First-principles data

* Sc4SbS2 (space group Cmcm): r²SCAN (remark: metallic, and in good metals electrons carry most of the heat) Wiedemann-Franz electronic thermal conductivity κ_el at 300 K in PBEsol with spin-orbit coupling 10 W/m·K, K/G 1.92, longitudinal wave velocity 6.04 km/s, speed of sound (transverse waves) 3.35 km/s, Debye velocity 3.73 km/s, Debye temperature 406 K, minimum lattice thermal conductivity 0.95 W/m·K
* potassium thallium bromide (K2Tl3Br5) (space group C2/m): r2SCAN+rVV10 formation energy -1.30 eV/atom
* copper magnesium manganese oxide (CuMg30MnO32) (space group P4/mmm): r2SCAN+U shifted to the HSE06 gap static refractive index n(0) 1.73, high-frequency relative permittivity 2.98, real refractive index (589 nm) 1.96, zero-frequency electronic birefringence Δn(0) 0.069, birefringence at a wavelength of 589 nm 0.382, direct absorption onset at α = 1 μm⁻¹ 2.23 eV
* TaMo2Cr (space group F-43m): r²SCAN V/N 15.1 Å^3/atom
* intermetallic YMgPtAg (space group F-43m): r²SCAN (remark: metallic, and in good metals electrons carry most of the heat) K/G 5.07, longitudinal wave velocity 3.69 km/s, speed of sound (transverse waves) 1.46 km/s, Debye velocity 1.65 km/s, Debye temperature 182 K, minimum lattice thermal conductivity 0.50 W/m·K
* PbS (lead monosulfide) (space group I4/mmm): r2SCAN+rVV10 shortest Pb–S distance 2.67 Å
* bismuth nickel selenide (BiNiSe) (space group P213): r²SCAN absorption cross section per unit volume of a small sphere in water from 400 to 700 nm 12 μm²/μm³, absorption cross section per unit volume of a small sphere in water from 700 to 1350 nm 4.3 μm²/μm³
* Pd5PtAl2 (space group Pbam): r²SCAN Pd 4d orbital occupancy per atom 9.3, centroid of the occupied Pd 4d PDOS (E_F = 0) -2.91 eV, Pt 5d orbital occupancy per atom 9.0, centroid of the occupied Pt 5d PDOS (E_F = 0) -3.21 eV, Al 3p orbital occupancy per atom 1.9, centroid of the occupied Al 3p PDOS (E_F = 0) -4.10 eV
* YNbON2 (space group Pmc21): r²SCAN r²SCAN energy gap without spin-orbit interaction 1.57 eV
* langbeinite-type K2Be3Mn2F12: r2SCAN+U CBM effective mass 0.64 m_e
* intermetallic NbPd6In (space group P4/mmm): r²SCAN formation energy -0.50 eV/atom
* KRaAmWO6 (space group F-43m): r²SCAN formation energy -2.76 eV/atom
* terbium protactinium molybdenum oxide (TbPaMoO6) (space group P42nm): r2SCAN shifted to the HSE06 gap static refractive index n(0) 2.24, high-frequency relative permittivity 5.02, real refractive index (589 nm) 2.40, zero-frequency electronic birefringence Δn(0) 0.163, birefringence at a wavelength of 589 nm 0.027, direct absorption onset at α = 1 μm⁻¹ 1.83 eV
* MnTiSb2O8 (space group Cmmm): r2SCAN+U electron DOS effective mass 0.59 m_e, effective conduction band density of states (300 K) 1.1e+19 cm^-3, energy of the next same-spin conduction band above the lowest conduction band 0.75 eV, effective mass of holes 9.2 m_e, density-of-states mass m_d* for holes 8.6 m_e, effective density of states in the valence band at 300 K 6.3e+20 cm^-3
* VTe2 (space group R-3m): r2SCAN+rVV10 mean Bader charge on vanadium atoms 1.12 e, mean Bader charge on tellurium atoms -0.56 e
* yttrium gallium oxide (YGaO3) (space group C2/c): r²SCAN electric field gradient V_zz at Ga -5.35 ×10²¹ V/m², Ga-site field-gradient asymmetry parameter 0.36, magnitude of e²qQ/h at the Ga site 22.1 MHz, max. NQR freq. (Ga) 11.3 MHz
* ordered V3Sn0.5Si0.5 (space group Pm-3): r²SCAN Curie temperature 7.8 K, mean-field estimate of the ordering temperature 17 K, paramagnetic Curie temperature θ_p 17 K, magnon energy bandwidth 85 meV
* rubidium sodium copper fluoride (RbNaCu2F6) (space group Pmmm): r2SCAN+U formation energy -2.31 eV/atom
* Ba3Er2O5F2 (space group I4/mmm): HSE06 (remark: 4f levels left out) calculated minimum direct energy gap 5.21 eV
* C32H32N2O4Zn (space group C2): r²SCAN r²SCAN energy gap without spin-orbit interaction 2.18 eV
* MgAl4VO8 (space group R3m): r2SCAN+U distance to the convex hull 70 meV/atom, ρ 3.85 g cm⁻³
* intermetallic CuGa2Al6 (space group Immm): r²SCAN shortest Cu–Al distance 2.46 Å, shortest Ga–Al distance 2.62 Å
* La6SbS4 (space group Cmcm): r2SCAN+rVV10 electric field gradient V_zz at Sb -10.0 ×10²¹ V/m², Sb-site field-gradient asymmetry parameter 0.33, magnitude of e²qQ/h at the Sb site 132 MHz, max. NQR freq. (Sb) 38.7 MHz
* intermetallic CaLaNiPd (space group Amm2): r²SCAN DOS at the Fermi level 0.56 per eV per atom
* wurtzite-stannite CZSiS: r²SCAN ⟨V_Bader⟩(Cu) 13.6 Å3, ⟨V_Bader⟩(Zn) 12.9 Å3, ⟨V_Bader⟩(Si) 6.1 Å3, ⟨V_Bader⟩(S) 24.3 Å3
* intermetallic Ag4GaSn (space group Imma): r²SCAN ⟨V_Bader⟩(Ag) 18.5 Å3, ⟨V_Bader⟩(Ga) 16.0 Å3, ⟨V_Bader⟩(Sn) 22.3 Å3
* intermetallic ScCu (space group Pnma): r²SCAN color coordinate L* 75, CIELAB a* (+ red, − green) 3, CIELAB yellow-blue coordinate b* 1, CIELAB chroma C* 3
* Nd6Si4S17 (space group P-1): r²SCAN electron effective mass m_e* at 14° from the (001) normal 3.1 m_e, electron mass 23° off the [1−10] direction 4.4 m_e, electron mass 17° off the [110] direction 7.8 m_e
* C13H13NO2 (space group P21): r2SCAN+rVV10 bulk modulus B_0 13 GPa
* Li2CuO2 (dilithium cuprate) (space group C2/m): r2SCAN+U maximum sphere-projected spin moment 0.66 Bohr magnetons; vs observed: Li2CuO2 (orthorhombic Immm): ordered moment = 0.963 μB (single crystal, for Cu, 2 K, single-crystal neutron diffraction)
* cesium silver gadolinium chloride (Cs2AgGdCl6) (space group Fm-3m): r2SCAN+rVV10 effective density of states in the valence band at 300 K 3.6e+20 cm^-3, energy separation to the next valence band of the same spin 0.00 eV, energy spacing ΔE between the α- and β-spin valence-band tops 0.05 eV
* Sr2Co2As2N (space group C2/m): r²SCAN (remark: With all its spins parallel, the crystal lies 88 meV per spin above this order in r2SCAN, which is far less than in the model. So its spins don't follow the model, and none of these values can be relied on) paramagnetic Curie temperature θ_p -721 K